Computed values

RuFe3C4 [R3] by PBEsol => lattice constant a 5.883 Å, lattice constant c 7.039 Å, density 7.477 g/cm³, mean distance to the nearest neighbour 1.891 Å, shortest distance from C to its first shell of neighbours 1.878 Å, longest distance from C to its first shell of neighbours 2.019 Å
SrKCO3F [P-6m2, No. 187], +1% (11-20) biaxial strain by PET-MAD-S 1.6 (machine-learned potential) => volume 16.2 Å³/atom [experiment: unstrained SrKCO3F (P-6m2): volume = 16.07 Å³/atom (293 K, diffraction)]
Ni2Pt [Immm, No. 71] by PBEsol => formation energy -0.06 eV/atom
Sr2TiVO6 [P4/mmm], +1.6% biaxial strain in the (100) plane, other dimensions held by PBE => density of states within about 0.2 eV of the Fermi level 0.250 states/eV per atom, spin polarisation near the Fermi level 81.90 %, largest spin moment on one atom 0.851 μB, energy relative to the unstrained cell 7.182 meV/atom, mean in-plane stress, positive in tension 6.165 GPa
Sn2GeSiO8 [P1, No. 1] by r²SCAN => electron effective mass 0.27 m_e
MoNbSe4 [Cm, No. 8], under uniaxial strain of +1.5% in the [100] direction, other dimensions fixed by r²SCAN+D3(BJ) => density of states within about 0.2 eV of the Fermi level 0.538 states/eV per atom, energy relative to the unstrained cell 0.504 meV/atom, uniaxial stress, positive in tension 0.694 GPa
ordered Ga0.5Al0.5 [C2/m, No. 12] by r²SCAN => lattice constant a 9.624 Å, lattice constant b 2.923 Å, lattice constant c 4.795 Å, density 4.859 g/cm³, mean distance to the nearest neighbour 2.799 Å, β of the conventional cell 101.5 °
AlAgAu4La2 [R-3m, No. 166] by PBE => density 10.92 g/cm³, mean distance to the nearest neighbour 2.862 Å, lattice constant a 5.167 Å, lattice constant c 23.70 Å, mean distance from the Al site to its 14 nearest neighbours 3.278 Å
Al8EuSr [Cmmm, No. 65], -4.5% biaxial strain in (001), no Poisson relaxation by PBE => magnetic moment 0.68 μB/atom
V2HgP4O14 [P-1, No. 2], -2% (010) biaxial strain by r²SCAN => largest spin moment on one atom 1.824 μB
MoIrO5 [Amm2, No. 38], -2.4% (001) biaxial strain by LDA => density of states within about 0.2 eV of the Fermi level 0.262 states/eV per atom, energy relative to the unstrained cell 30.27 meV/atom, mean in-plane stress, positive in tension -16.71 GPa
In (indium) [I4/mmm, No. 139] by MACE-MPA-0 (machine-learned potential) (remark: doubtful) => bulk modulus 29 GPa [experiment: bulk modulus = 41.1 GPa (300 K)]
BaPCl [Cc], -3% biaxial strain in the (001) plane, other dimensions held by HSE06@PBE => theoretical smallest direct gap 1.696 eV
MnCs3Br5 [I4/mcm, No. 140] by PBEsol => volume 38.4 Å³/atom [experiment: volume = 39.83 Å³/atom (diffraction)]
ordered GaP0.5As0.5 [Pm, No. 6], -1.2% (010) biaxial strain by PBE => hole mass (harmonic mean over directions) 0.133 m_e, energy relative to the unstrained cell 3.210 meV/atom, mean in-plane stress, positive in tension -1.901 GPa
B2 TiRu [Pm-3m], -2.4% biaxial strain in the (001) plane by PBE => theoretical band gap 0.00 eV [experiment: unstrained TiRu (B2, Pm-3m): band gap = 0 eV (a metal, no gap)]
Cd2AsH [P4/mmm, No. 123] by PBEsol => elastic constant C13 51.01 GPa, elastic constant C33 100.2 GPa, elastic constant C44 16.34 GPa, Poisson's ratio (Hill average) 0.411
CuMgO2 [P-6m2, No. 187] by PBEsol (remark: doubtful: a missing or small moment may come from starting with too little spin, or none) => density of states within about 0.2 eV of the Fermi level 0.452 states/eV per atom, mean Fermi velocity 2.910 10⁵ m/s
ordered W0.5Mo0.5Se2 [P-3m1, No. 164] by LDA => theoretical band gap 0.74 eV [experiment: W0.5Mo0.5Se2 (monolayer, P63/mmc): optical gap = 1.57 eV (monolayer, 300 K, photoluminescence)]
PbGe3 [Cmcm, No. 63] by PBE => bulk modulus 45 GPa
h-boron nitride [P6_3/mmc, No. 194] by GW (G0W0 from PBE) => theoretical band gap 4.86 eV [experiment: band gap = 6.4 eV (hexagonal, approximate)]
HfCoNa2O4 [C2/m, No. 12] by PBE => volume 11.7 Å³/atom
BeMg3Hg3S7 [R3m] by LDA => hole mass (harmonic mean over directions) 0.311 m_e
Ni6SbTe2 [I4mm, No. 107], strained +2.25% in shear between [001] and [100] by PET-OMAD-S (machine-learned potential) => energy relative to the unstrained cell 1.176 meV/atom, shear stress 1.132 GPa
HgCd6Te7 [R3m, No. 160], under uniaxial strain of +3% in the [0001] direction, other dimensions fixed by PBE => mean distance to the nearest neighbour 2.895 Å, shortest distance from Te to its first shell of neighbours 2.892 Å, longest distance from Te to its first shell of neighbours 2.929 Å
WN (tungsten mononitride) [P6_3/mmc, No. 194] by PBEsol => volume 9.9 Å³/atom [experiment: WN (P-6m2): volume = 10.23 Å³/atom (diffraction)]
ordered TaGa0.5Al0.5 [Pmmm, No. 47] by PBE (remark: doubtful: it includes the strain energy of another functional's geometry) => formation energy -0.15 eV/atom
LiNaO [P6_3/mmc, No. 194] by WC => theoretical band gap 2.87 eV
SnCdO2 [P4mm, No. 99], with the lattice vectors of MgSnO2 by r²SCAN+D3(BJ) => theoretical band gap 0.76 eV
PbMg3F8 [Pm-3m, No. 221] by BLYP => formation energy -3.13 eV/atom
Ga3Er [Pm-3m, No. 221], at 15 gigapascals by PBEsol => volume 15.6 Å³/atom [experiment: Ga3Er (Pm-3m) at ambient pressure: volume = 18.67 Å³/atom (diffraction)]
β-quartz germanium dioxide, at 9 gigapascals by LDA => theoretical smallest direct gap 3.232 eV [experiment: GeO2 (rutile, P42/mnm) at ambient pressure: band gap = 4.68 eV]